DFT results

formula & space group & system & measured & theory & remark & result \\
\hline
AlBiSc$_2$O$_6$ & No. 146 & +6.75% shear strain between [11-20] and [0001] & - & PBEsol & - & calculated direct band gap 2.523 eV \\
ordered InGa0.5Al0.5S3 & P-6m2, no. 187 & - & - & r2SCAN & doubtful: it includes the strain energy of another functional's geometry & ΔE$_f$ -0.80 eV atom⁻¹ \\
RhCuAl4 & I422 & - & - & PBE & - & volume 15.3 Å3/atom \\
Ta$_2$RuFePb$_4$O$_{12}$ & No. 139 & - & - & optB86b-vdW & - & net magnetization 0.30 Bohr magnetons per atom \\
TaFeLaKO$_6$ & No. 216 & - & - & PBEsol & - & length of lattice vector a 7.903 angstrom; calculated density 6.872 g/cm³; ⟨d$_{NN}$⟩ 2.136 angstrom \\
TiGeSi & No. 22 & -1% biaxial strain in the (001) plane & - & PBEsol & - & volume 14.4 Å3/atom \\
GeSb$_2$Se$_4$ & No. 119 & at 4 GPa & - & WC & doubtful: the gap is so narrow that the bands may be crossed or inverted & calculated direct band gap 0.200 eV \\
orthorhombic perovskite TiBaO$_3$ & - & +2% biaxial strain in the (010) plane & unstrained TiBaO3 (Amm2): volume 12.87 Å³/atom (diffraction) & rigid-ion Morse (force field) & doubtful & volume 13.2 Å3/atom \\